First-principles data

Task: estimate the HSE result for Y2CuAgSe4 [No. 6] (under biaxial strain of -1.2% in the (001) plane).
Answer: calculated band gap 2.23 eV

Task: estimate the r²SCAN result for a sheet of SnZnSe2 (+2.4% biaxial strain in its plane).
Answer: calculated band gap 1.43 eV

Q: What does SG4 give for Pb9Sb8S21 [No. 15] (under +3.38% shear between [100] and [010])?
A: The energy relative to the unstrained cell is 2.369 meV/atom and the shear stress is 0.917 GPa.

Task: estimate the HSE result for ScPtCo2 [No. 123] (up-up-down-down magnetic structure).
Answer: calculated band gap 0.00 eV

Task: estimate the r²SCAN result for ZrPd6Ga [No. 38].
Answer: density of states within about 0.4 eV of the Fermi level 0.401 states/eV per atom

Q: What does r²SCAN give for In (indium metal) [No. 139]?
A: The elastic constant C44 is 2.83 GPa.
Measurements on it find a C44 of 6.55 GPa (single crystal, 293 K).

Q: What does HISS give for VTeS [No. 10] (AFM, alternating (001) planes)?
A: The net magnetic moment is 0.00 μB/atom.

Q: What does r2SCAN+D4 give for CdI2-type silicon(IV) sulfide?
A: The volume is 18.3 Å³/atom.
Experimentally, SiS2 (I-42d) has a volume of 21.34 Å³/atom (diffraction).

Q: What does r2SCAN+D3(BJ) give for C6H4ClNO2 [No. 1]?
A: The lattice constant a is 3.646 Å, the lattice constant b is 6.897 Å, the lattice constant c is 6.988 Å, the density is 1.723 g/cm³, the mean distance to the nearest neighbour is 1.204 Å and the shortest distance from H to its first shell of neighbours is 1.048 Å.
Experimentally, it has a = 3.678, b = 6.937, c = 7.037 Å (single crystal, 90 K, single-crystal X-ray diffraction, on the paper's own axes).

Q: What does DFT-LDA give for AgAuGa8 [No. 21] (remark: doubtful)?
A: The density of states within about 0.2 eV of the Fermi level is 0.387 states/eV per atom.

Task: estimate the r2SCAN+rVV10 result for Si4H8N2S2 [No. 15].
Answer: hole mass (harmonic mean over directions) 4.712 m_e

Task: estimate the PET-MAD-S 1.6 (machine-learned potential) result for Cs3Au2I [C2/m] (C2/m order).
Answer: shear modulus (Hill average) 5.06 GPa, Young's modulus (Hill average) 12.75 GPa, highest zone-centre vibration of the computed cell 71.32 cm⁻¹, energy relative to the Immm order -2.124 meV/atom, Poisson's ratio (Hill average) 0.259 and longitudinal speed of sound in a polycrystal 1.757 km/s

Q: What does rVV10 give for C4H6N2O4 [P-1] (at 1 GPa) (remark: doubtful)?
A: The hole mass (harmonic mean over directions) is 3.161 m_e.

Q: What does r2SCAN+D3(BJ) give for WTi2S2Se4 [No. 156]?
A: The density is 5.763 g/cm³, the mean distance to the nearest neighbour is 2.505 Å, the lattice constant a is 3.354 Å, the lattice constant c is 19.50 Å and the mean distance from the Ti site to its 6 nearest neighbours is 2.532 Å.

Q: What does GGA-PBEsol give for CrFe2AuN [No. 123]?
A: The elastic constant C13 is 145.6 GPa, the elastic constant C33 is 408.7 GPa, the elastic constant C44 is 97.48 GPa, the largest spin moment on one atom is 2.235 μB, the Poisson's ratio (Hill average) is 0.301 and the longitudinal speed of sound in a polycrystal is 5.703 km/s.

Task: estimate the rVV10 result for NaTl2TaSe4 [No. 121] (remark: doubtful).
Answer: hole mass (harmonic mean over directions) 0.466 m_e

Task: estimate the mBEEF result for CsBe4As3 [No. 123] ([001] axis strained uniaxially by +1.5%) (remark: doubtful).
Answer: mean electron effective mass 0.39 m_e

Q: What does GGA-PBEsol give for Y6IrO12 [No. 148]?
A: The hole mass (harmonic mean over directions) is 2.804 m_e and the largest spin moment on one atom is 1.546 μB.

Task: estimate the r²SCAN result for Cu3Au-type TiIr3.
Answer: volume 14.3 Å³/atom
When TiIr3 (Pm-3m) is measured, the volume is 14.36 Å³/atom (diffraction).

Q: What does r²SCAN give for BeIn5O8 [No. 216]?
A: The density is 6.636 g/cm³, the mean distance to the nearest neighbour is 2.021 Å, the lattice constant a is 8.929 Å and the mean distance from the Be site to its 4 nearest neighbours is 1.829 Å.

Task: estimate the GGA-PBEsol result for Zr4NiIn [No. 124] (at 6 gigapascals).
Answer: density of states within about 0.4 eV of the Fermi level 1.270 states/eV per atom

Task: estimate the rev-vdW-DF2 result for ZrPt2S2Se4 [No. 156].
Answer: volume 21.6 Å³/atom

Task: estimate the r²SCAN result for BiNbO4 (bismuth orthoniobate) [No. 63] (using the BiVO4 cell parameters).
Answer: median energy of the optical transitions 7.430 eV

Task: estimate the evGW0@PBEsol result for Al7PAs2Sb4 [R3m].
Answer: calculated smallest direct gap 1.120 eV